Computed values

- MgSiNSb [P3m1]: RPBE atomic volume 20.7 Å^3/atom
- Mn3O4 [Fdd2], -1.6% uniaxial strain along [001]: PBEsol atomic volume 10.7 Å^3/atom; vs lab value: unstrained Mn3O4 (I41/amd): volume 11.21 Å³/atom (diffraction)
- Mg4SeTe3 [Cm], +3% biaxial strain in the (001) plane: PBE atomic volume 33.1 Å^3/atom
- BSi2N [Pmm2]: PBE atomic volume 11.1 Å^3/atom
- ScInAlN3 [I4mm], (001) in-plane biaxial strain of +0.5%: PET-OMat-S (machine-learned potential) atomic volume 11.3 Å^3/atom
- iron(II) oxide [Fm-3m], (001) in-plane biaxial strain of +1%: LDA atomic volume 9.2 Å^3/atom; vs lab value: unstrained FeO (Fm-3m): volume 10.12 Å³/atom (298 K, diffraction)
- ZrSnSSe3 [P3m1]: PBE+D3(BJ) atomic volume 24.4 Å^3/atom
- B2 W0.5Mo0.5, ε_[111] = -3%, uniaxial: r2SCAN atomic volume 15.5 Å^3/atom
- FePb2TaO6 [Fm-3m]: MACE-MPA-0 (machine-learned potential) atomic volume 13.3 Å^3/atom
- TiSiC2 [P3m1], -2% biaxial strain in the (0001) plane: PBE atomic volume 11.6 Å^3/atom
- ScZrC2 [R-3m]: SevenNet-0 (machine-learned potential) atomic volume 13.2 Å^3/atom
- BiSb3Se2Te4 [Cm]: PBEsol atomic volume 30.5 Å^3/atom
- TiSSe [P-3m1]: GFN1-xTB (tight binding) (remark: doubtful: it relaxed to a cell whose proportions differ from the given one's by over 8%) atomic volume 18.0 Å^3/atom
- Ruddlesden-Popper strontium orthostannate [I4/mmm], (110) in-plane biaxial strain of +0.8%: rigid-ion Morse (force field) atomic volume 15.2 Å^3/atom
- Sn7Si [Cm]: MACE-MPA-0 (machine-learned potential) atomic volume 33.3 Å^3/atom
- Pt8GeSi7 [Cm], +1% biaxial strain in the (010) plane: PBEsol atomic volume 15.3 Å^3/atom
- Co3Ni5Si3Ge [Pm]: PBEsol atomic volume 10.7 Å^3/atom
- SrCaTiO4 [I4mm]: PBE atomic volume 13.3 Å^3/atom
- CaCuP [P63/mmc]: r2SCAN atomic volume 18.4 Å^3/atom
- ordered Al0.75In0.25Sb0.5As0.5 [Pmm2]: SevenNet-l3i5 (machine-learned potential) atomic volume 28.5 Å^3/atom
- HfTi2TaN4 [P3m1]: PET-OMAD-S (machine-learned potential) atomic volume 10.1 Å^3/atom
- cubic mercuric fluoride: r2SCAN atomic volume 14.3 Å^3/atom; vs lab value: volume 14.17 Å³/atom (diffraction)
- Cd2ZnS2Se [Imm2]: PBEsol atomic volume 23.9 Å^3/atom
- Y2InGaO6 [P-6m2]: MACE-MPA-0 (machine-learned potential) atomic volume 13.7 Å^3/atom